Computed values

AlB3N4 (space group P-4m2), -1.5% uniaxial strain along [110] by PBEsol => V/N 6.9 Å3/atom
Hf4PdZn (space group Cmmm) by GAM => V/N 20.0 Å3/atom
FeRhCoSi (space group F-43m) by MACE-MPA-0 (machine-learned potential) => V/N 12.2 Å3/atom
Ca2IrB (space group R3m) by r²SCAN => V/N 22.6 Å3/atom
delafossite CuAlO2 (space group R-3m), -2% biaxial strain in the (11-20) plane by r²SCAN => V/N 9.6 Å3/atom [measured: unstrained CuAlO2 (R-3m): volume 10.04 Å³/atom (diffraction)]
Lu2OSeF2 (space group R-3m), (11-20) plane strained biaxially by +2% by r2SCAN+SOC => V/N 15.1 Å3/atom
L12 Fe3Ga by PET-OMat-S (machine-learned potential) => V/N 12.2 Å3/atom [measured: volume 12.67 Å³/atom (diffraction)]
Nb2VWAl2 (space group C2/m) by N12 => V/N 15.8 Å3/atom
Au3PSe4 (space group Pmn21) by r²SCAN => V/N 24.7 Å3/atom
Nb2Ta3 (space group C2/m) by PBEsol => V/N 17.6 Å3/atom
La2YRh3C6 (space group C2) by SevenNet-l3i5 (machine-learned potential) => V/N 14.7 Å3/atom
MgO (space group P42/mnm) by SCAN+rVV10 => V/N 12.2 Å3/atom [measured: MgO (Fm-3m): volume 9.34 Å³/atom (300 K, diffraction)]
InVO4 (space group F-43m) by PET-OMat-S+D3(BJ) (machine-learned potential) => V/N 27.2 Å3/atom [measured: InVO4 (Cmcm): volume 13.53 Å³/atom (diffraction)]
SnSi3 (space group P-4m2), under 1 GPa by PBEsol+SOC => V/N 23.0 Å3/atom
W3Cu2 (space group I4/mmm) by HSE06 => V/N 14.3 Å3/atom
CuAlTe2 (space group R3m) by rev-vdW-DF2 => V/N 28.6 Å3/atom
Ti3VAl2C2 (space group P3m1) by r2SCAN+D3(BJ)-ATM+SOC => V/N 13.1 Å3/atom
Cs2TiSe3 (space group Cmcm), +1% biaxial strain in the (010) plane by r²SCAN => V/N 35.8 Å3/atom
HfTiPd2Cu2Al2 (space group P-4m2) by SCAN => V/N 14.6 Å3/atom
W4Ni3 (space group P6/mmm) by EAM (force field) => V/N 14.2 Å3/atom
Au2HgSnSeTe3 (space group Cm) by PBEsol => V/N 31.1 Å3/atom
Al2B6N5P3 (space group P3m1) by PBEsol => V/N 9.2 Å3/atom
AlB2Sb3 (space group P3m1) by r²SCAN => V/N 21.7 Å3/atom
ZrCuGe2 (space group P4/nmm) by HSE06 => V/N 16.5 Å3/atom